Crystal	Space group	System	Functional	Remark	Theoretical VBM–CBM gap [eV]	experiment
CdIn2SnO6	R3	-	HSE06	-	2.57	-
SrH2PbO2BrCl	Cm	uniaxially strained by +1% along [100]	PBEsol	-	3.23	-
BaZrSe2	P63/mmc	-	revTPSS	-	0.00	-
Co2PdPt5	I4/mmm	uniaxially strained by +1.2% along [001]	MS0	-	0.00	-
ZnGeO3	C2/m	in the ZnSnO3 lattice	HSE06	-	2.45	-
MgYSn2	P4/mmm	strained +0.75% in shear between [001] and [110]	SCAN	-	0.00	-
In2Al2P3As	P-4m2	-	HSE06	-	1.89	-
HgSe	R3m	-	LDA	-	0.00	HgSe (F-43m): band gap = 0.0 eV (zero-gap material)
MgAl2GeN4	I-42m	-	HSE06	-	4.73	-
BiSeO	I4/mmm	at 4 GPa	r2SCAN	-	0.62	-
V3C2N	Immm	+1% (001) biaxial strain	PBEsol+DMFT	-	0.00	-
MoNi5	P-1	-	HSE06	-	0.00	-
SnSi7	P-4m2	ε_biax = +1% in the (001) plane, all other strains zero	TASK	-	0.69	-
GeAs	C2/m	-	HSE06+D3(BJ)	-	0.00	GeAs (monoclinic layered, C2/m): band gap = 0.8 eV (single crystal, 77 K, scanning tunnelling spectroscopy)
LaTlSTe	R3m	-	HSE06	-	2.11	-
CoPt8	I4/mmm	-	HSE06	-	0.00	-
Ta2MoSe4Te2	P3m1	-	HSE06	-	0.00	-
Na2LaO6I	R-3	+2% biaxial strain in the (11-20) plane, other dimensions held	r2SCAN+rVV10	-	3.22	-
HfTi2ZrN4	P3m1	on the lattice of HfTi2MoN4	HISS	-	0.00	-
Pb4S3SeTe4	P3m1	-	HSE06	-	0.00	-
CaMnSn	P4/nmm	-	PBEsol	not the ground state	0.00	-
Sc4TiVNi6	C2/m	-	optB86b-vdW	-	0.00	-
Cu2InGaSe2Te2	C2	-	B3PW91	-	1.20	-
Y2Au2Sn	Immm	in the Y2Pt2Sn lattice	r2SCAN+rVV10	-	0.00	-
ZrTe2S6	C2/m	ε_biax = -3% in the (001) plane, all other strains zero	HSE06+D3(BJ)	-	0.98	-
TiNbRu3Ga	Amm2	+3% strain along [001], no Poisson relaxation	PBEsol	-	0.00	-
NaNCO	R-3	-	HSE06	-	6.37	-
RhAg	Pm-3m	-	HSE06	-	0.00	-
RhPd2Sn	P4/mmm	-	HSE06	-	0.00	-
Ca2LaGaN	P4/mmm	-	rev-vdW-DF2	-	0.00	-
CoPt3	I4/mmm	-	optB86b-vdW	-	0.00	-
tetragonal Mn3Ga	-	uniaxially strained by -2% along [001]	WC	-	0.00	unstrained Mn3Ga (tetragonal DO22, I4/mmm): band gap = 0 eV (a metal, no gap)